First-principles data

Task: estimate the PBEsol result for Hf₂ZrAl (P4/mmm) (remark: without LO-TO splitting).
Answer: highest-frequency Γ mode without LO–TO splitting 252 cm^-1

Q: What does PET-OMAD-S (machine-learned potential) give for ZrGa₂Ge (I4/mmm)?
A: The lowest zone-centre optic mode frequency (negative when imaginary) is 83.62 cm^-1.

Task: estimate the LDA result for Mg₃Rh₂PdIn₃ (P-62m).
Answer: E_f -0.45 eV/atom

Task: estimate the HSE06 result for Rb₂MnCl₄Br₂ (I4/mmm).
Answer: E_f -1.45 eV/atom

Q: What does r2SCAN give for NaGaTe₂ (I4/mcm) (remark: without LO-TO splitting)?
A: The highest-frequency Γ mode without LO–TO splitting is 230 cm^-1.

Task: estimate the WC result for Pd₃In (Pm-3m) (+1.6% uniaxial strain along [110]).
Answer: density of states within about 0.2 eV of the Fermi energy 0.801 states/eV per atom, Fermi-surface average of vF 3.574 10⁵ m/s, strain energy 1.192 meV per atom and uniaxial normal stress (compression negative) 1.556 GPa

Q: What does HISS give for SrAuSi₂P₃ (P2₁/m)?
A: The calculated Eg is 1.44 eV.

Q: What does PBEsol give for LaAg₂Al₂ (I4/mmm) (-0.75% biaxial strain in the (110) plane)?
A: The lowest zone-centre optic mode frequency (negative when imaginary) is 53.76 cm^-1.

Task: estimate the PBEsol result for Ta₃N (P-6m2).
Answer: E_f -0.50 eV/atom

Q: What does PET-MAD-S 1.6 (machine-learned potential) give for NiSn (P63/mmc) (-1.5% uniaxial strain along [0001]) (remark: without LO-TO splitting)?
A: The highest-frequency Γ mode without LO–TO splitting is 271 cm^-1.

Task: estimate the r2SCAN result for ordered Cd₀.₈Hg₀.₂Te (R3m) (+3% shear strain between [11-20] and [0001]).
Answer: lowest zone-centre optic mode frequency (negative when imaginary) 17.38 cm^-1

Task: estimate the PBEsol+SOC result for Co₄Al₄SiGe₃ (I4mm).
Answer: magnetic moment per atom 0.14 μ_B/atom

Task: estimate the r²SCAN+D3(BJ) result for berndtite (tin disulfide) (P-3m1) (-4.5% biaxial strain in the (0001) plane, other dimensions held).
Answer: strain energy 56.66 meV per atom and half-trace of the in-plane stress tensor (compression negative) -9.608 GPa

Q: What does r²SCAN-L give for AuAg (Pmma)?
A: The density of states within about 0.4 eV of the Fermi energy is 0.282 states/eV per atom, the orientationally averaged unscreened plasma frequency is 8.058 eV and the direction-averaged ρλ is 10.11 10⁻¹⁶ Ω m².
When Au0.5Ag0.5 (alloy, Fm-3m) is measured, the plasma energy is 9.02 eV (film, Drude term of a Drude plus two-critical-point model).

Task: estimate the PET-OMat-S (machine-learned potential) result for In₄Al₃As₂Bi₅ (R3m).
Answer: V/N 34.2 Å³ per atom

Task: estimate the HSE06 result for TaAgAl (Imma).
Answer: density of states within about 0.4 eV of the Fermi energy 0.398 states/eV per atom

Task: estimate the PBEsol result for Rb₂AgAsF₆ (Fm-3m) (on the lattice of Rb2NaAsF6).
Answer: calculated minimum vertical band gap 3.073 eV

Task: estimate the LAK result for ordered Ta₀.₅Nb₀.₅W (F-43m) (on the lattice of TaW2Mo).
Answer: density of states within about 0.2 eV of the Fermi energy 0.715 states/eV per atom

Task: estimate the r2SCAN result for Zr₂AgCd (P4/mmm).
Answer: density of states within about 0.2 eV of the Fermi energy 1.019 states/eV per atom and Fermi-surface average of vF 3.999 10⁵ m/s

Q: What does PBEsol give for CsGeF₃ (R3c) (remark: without LO-TO splitting)?
A: The highest-frequency Γ mode without LO–TO splitting is 530 cm^-1.

Q: What does vdW-DF3-opt2 give for Mg₃CdTe₂S₂ (Cmm2)?
A: The conduction-band effective mass is 0.19 m0.

Task: estimate the PBEsol result for InAl₃P₂Bi₂ (Cmm2).
Answer: lowest zone-centre optic mode frequency (negative when imaginary) 38.33 cm^-1, Tr(κL)/3 at 300 K 8.597 W/m-K and directionally averaged lattice thermal conductivity at 300 K without isotope scattering 8.600 W/m-K

Task: estimate the PBEsol result for RbLiCd3O4 (Cm) (remark: doubtful).
Answer: ε(0) 13.0

Q: What does PET-OMat-S (machine-learned potential) give for Heusler Rh₂CuSn (Fm-3m)?
A: The V/N is 15.0 Å³ per atom.
Experimentally, it has a volume of 14.51 Å³/atom (diffraction).